| Crystal | Space group | Case | expt. | Method | Remark | Result |
|---|---|---|---|---|---|---|
| Cs₂BaCl₄ | No. 139 | - | - | DFT-LDA | - | computed VBM–CBM gap 4.27 eV |
| PdPtAuCu₂ | No. 8 | - | - | GGA-PBEsol | - | density of states within about 0.4 eV of the Fermi energy 0.592 states/eV per atom; VRH shear modulus G 49.02 GPa; E_VRH 135.8 GPa; largest normal-mode wavenumber at the simulation cell's Brillouin-zone center 212.2 cm-1; mixing enthalpy with respect to C2/m Pd₂AuCu₂ and C2/m Pt₂AuCu₂ -1.870 meV per atom; ν (Hill average) 0.385 |
| Hf₃Au | No. 223 | - | - | GGA-PBEsol | - | lowest zone-center optical phonon frequency (negative if imaginary) 79.12 cm-1 |
| hexagonal PtPb | - | - | volume = 21.49 Å³/atom (diffraction) | MS-B86bl | - | volume 22.0 Å³/atom |
| CuNiSn₄ | No. 166 | - | - | AM05 | - | computed VBM–CBM gap 0.00 eV |
| Sr2Ag | Pnnm | - | - | HISS | - | computed VBM–CBM gap 0.00 eV |
| Ti₅Rh | No. 123 | - | - | BEEF-vdW | - | heat of formation -0.26 eV per atom |
| YMn₂Cu | No. 160 | - | - | RPA@PBEsol | doubtful: it includes the strain energy of another functional's geometry | heat of formation 0.07 eV per atom |
| Sb₄SeTe₅ | No. 12 | - | - | r²SCAN+SOC | - | density of states within about 0.2 eV of the Fermi energy 0.222 states/eV per atom |
| Li₂SrI₄ | No. 12 | - | - | GGA-PBEsol | doubtful | effective mass of electrons 0.64 m_e |
| Pt2Au3 | R-3m | +1% biaxial strain in the (0001) plane | - | OFR2 | - | volume 16.4 Å³/atom |
| inverse perovskite La₃InO | - | at 0.5 GPa | - | r²SCAN | - | volume 26.1 Å³/atom |
| Mo₂Nb₃N₅ | No. 187 | - | - | PET-OMat-S (machine-learned potential) | - | bulk modulus 324 GPa |
| Cs₂RbKI₄ | No. 65 | - | - | r²SCAN | - | mean clamped-ion dielectric constant 2.644; long-wavelength index of refraction (isotropic average) 1.626 |
| TiTaMo2Ge2 | P4mm | - | - | MS-B86bl | - | computed VBM–CBM gap 0.00 eV |
| NaAgLi₂ZrO₄ | No. 8 | - | - | AM05 | doubtful: it includes the strain energy of another functional's geometry | mixing enthalpy with respect to C2/m Na₂Li₂ZrO₄ and C2/m Ag₂Li₂ZrO₄ 2.864 meV per atom |
| Ba₂SnGe | No. 38 | - | - | HSE | - | lowest zone-center optical phonon frequency (negative if imaginary) 66.72 cm-1 |
| Mg2Zn3S4Se | Imm2 | - | - | rMS-RPBEl | - | directional harmonic mean hole mass ⟨1/mh*⟩⁻¹ 0.601 m_e |
| Sr₅Sb₂OTe | No. 123 | - | - | GGA-PBEsol | - | bulk modulus 41 GPa |
| ScInAl2O6 | P-3m1 | at 4 GPa | - | r²SCAN | - | computed VBM–CBM gap 3.75 eV |
| PdNiAuSn | No. 119 | - | - | GGA-PBEsol | without LO-TO splitting | maximum zone-center phonon frequency (no LO-TO splitting) 194 cm-1 |
| Ta₄CoSi | No. 97 | -1.6% uniaxial strain along [110] | - | r²SCAN | - | a 6.119 Å; c-axis lattice parameter 4.997 Å; mass per unit volume 14.39 g cm⁻³; average distance from each atom to its closest neighbor 2.576 Å; minimum first-shell distance around Co 2.499 Å; first-shell Co bond distance (max.) 2.630 Å |
| ScRuNiGa | No. 216 | on the lattice of ScRuNiAl | - | r²SCAN | - | lowest zone-center optical phonon frequency (negative if imaginary) 188.3 cm-1 |
| ScGaAlN3 | I4mm | - | - | PET-OMat-S (machine-learned potential) | - | single-crystal elastic constant C44 180.9 GPa; ν (Hill average) 0.223; longitudinal sound speed in the polycrystalline material 8.885 km/s; polycrystalline transverse sound velocity 5.303 km/s; elastic-constant Debye temperature TD 809.8 K |